{"formula": "CaMn2O4", "sg": "Cmcm", "xc": "r2SCAN+U", "volume [A^3/atom]": 10.7, "observed": "CaMn2O4 (Pbcm): volume = 10.89 Å³/atom (293 K, diffraction)"}
{"formula": "Ba2Bi2Eu2O", "sg": "I4/mmm, no. 139", "xc": "r2SCAN+rVV10", "volume [A^3/atom]": 32.5}
{"formula": "Cl8CsRbV2", "sg": "R-3, no. 148", "xc": "r2SCAN+U+rVV10", "volume [A^3/atom]": 31.5}
{"formula": "Y5Sn4", "sg": "Pnma", "xc": "r²SCAN", "volume [A^3/atom]": 28.4}